r²SCAN run on VGaF3 (Pm-3m), +2% biaxial strain in the (001) plane, other dimensions held finished: magnetic moment = 0.00 μB per atom
PBEsol+D3 run on PrAlH6 (R-3m) finished: magnetic moment = 0.25 μB per atom
BEEF-vdW run on RbMnAs (P4/nmm) finished: magnetic moment = 0.00 μB per atom
AK13 run on ZrMnO4 (P21/c), at 3 GPa finished: magnetic moment = 0.00 μB per atom
N12 run on Fe2Ir (Cmcm) (remark: not the ground state) finished: magnetic moment = 0.00 μB per atom
HSE run on Er3GaO (Pm-3m) finished: magnetic moment = 1.88 μB per atom
HSE run on RbCrS2O8 (P-3) finished: magnetic moment = 0.25 μB per atom; vs experiment: saturation moment per atom = 0.25 μB (powder, 1.8 K, magnetisation against field)
GGA-PBEsol run on Ag3NpO4 (Fmmm) finished: magnetic moment = 0.22 μB per atom
r²SCAN run on Co2Ni2Cu3 (Imm2), at 16 GPa finished: magnetic moment = 0.67 μB per atom
GGA-PBEsol run on M-gadolinium orthoniobate, -2% uniaxial strain along [010] finished: magnetic moment = 1.17 μB per atom
HISS run on D03-ordered triiron aluminide, -3.6% uniaxial strain along [111] (remark: doubtful: the cells may be in different spin or electronic states, so their differences needn't come from the stated change) finished: magnetic moment = 2.09 μB per atom; vs experiment: unstrained Fe3Al (Fm-3m): saturation moment per atom = 1.3 μB
BEEF-vdW run on SrRuO3 (I4/mcm), at 4.5 GPa finished: magnetic moment = 0.39 μB per atom; vs experiment: SrRuO3 (orthorhombic) at ambient pressure: saturation moment per atom = 0.28 μB (low temperature)